First-principles data

Q: What does HSE06+D3 give for hafnium chloronitride (HfNCl) (R3̄m)?
A: The V/N is 16.5 Å3/atom.

Experimentally, SrTa2O6 (Pnma) has a volume of 13.12 Å³/atom (diffraction).
Q: What does r2SCAN+rVV10 give for strontium metatantalate (SrTa₂O₆) (P3̄1m)?
A: The V/N is 14.2 Å3/atom.

Measurements on ZrOS (P213) find a volume of 15.40 Å³/atom (diffraction).
Q: What does DFT-r2SCAN give for ZrOS (P213)?
A: The V/N is 15.6 Å3/atom.

Q: What does r2SCAN+rVV10 give for Li₄H₃(OH) (R3m)?
A: The V/N is 7.8 Å3/atom.

As measured, Rb2PdI6 (Fm-3m) has a volume of 38.87 Å³/atom (diffraction).
Task: estimate the r2SCAN+rVV10 result for rubidium hexaiodopalladate(IV) (Rb₂PdI₆) (I4/mmm).
Answer: V/N 38.6 Å3/atom

In experiments on KSCN (Pbcm), the volume is 20.93 Å³/atom (diffraction).
Task: estimate the DFT-PBEsol result for potassium sulfocyanate (KSCN) (Ima2).
Answer: V/N 21.7 Å3/atom

Q: What does DFT-PBE give for molybdenum dihydride (MoH₂) (P6₃mc)?
A: The V/N is 7.0 Å3/atom.

Q: What does DFT-r2SCAN give for LiFe₃PdP₁₂ (R3̄)?
A: The V/N is 14.1 Å3/atom.

Q: What does r2SCAN+rVV10 give for neodymium diantimonide (NdSb₂) (Cmce)?
A: The V/N is 29.2 Å3/atom.

Task: estimate the r2SCAN+rVV10 result for Cs2LiLaI6 (C2/m).
Answer: V/N 43.8 Å3/atom

Task: estimate the r2SCAN+rVV10 result for Al₄SiS₄ (I4̄).
Answer: V/N 21.6 Å3/atom

In experiments on RbAu (Pm-3m), the volume is 34.41 Å³/atom (293 K, diffraction).
Q: What does DFT-r2SCAN give for rubidium auride (RbAu) (I4₁/amd)?
A: The V/N is 36.1 Å3/atom.

Task: estimate the DFT-PBEsol result for Cs2PdH2 (I4/mmm).
Answer: V/N 25.5 Å3/atom

Task: estimate the vdW-DF-cx result for ZrBrCl (P6̄m2).
Answer: V/N 22.9 Å3/atom

Experimentally, LiH (Fm-3m) has a volume of 8.45 Å³/atom (diffraction).
Q: What does DFT-r2SCAN give for lithium hydride (LiH) (Fm3̄m)?
A: The V/N is 8.0 Å3/atom.

Task: estimate the r2SCAN+rVV10 result for copper niobium selenide (Cu₃NbSe₄) (I4̄2m).
Answer: V/N 21.5 Å3/atom

Q: What does DFT-PBEsol give for SrTl2Pb (P4/mmm)?
A: The V/N is 29.4 Å3/atom.

Q: What does r2SCAN+rVV10 give for MgAu₂SnS₄ (I4̄2m)?
A: The V/N is 23.1 Å3/atom.

Q: What does DFT-r2SCAN give for Ti2PdN (P63/mmc)?
A: The V/N is 12.7 Å3/atom.

Q: What does DFT-r2SCAN give for cubic caesium calcium bromide?
A: The V/N is 37.2 Å3/atom.

Task: estimate the r2SCAN+rVV10 result for Cs₂B₁₂Br₁₂ (R3̄).
Answer: V/N 24.9 Å3/atom

Q: What does optB86b-vdW give for Rb₄Br (P3̄m1)?
A: The V/N is 67.3 Å3/atom.

Experiment gives LiGaSiO4 (R3) a volume of 11.64 Å³/atom (diffraction).
Task: estimate the DFT-HSE06 result for LiGaSiO₄ (I4̄).
Answer: V/N 11.9 Å3/atom

Q: What does r2SCAN+rVV10 give for HgTaS₂ (Pmc2₁)?
A: The V/N is 21.4 Å3/atom.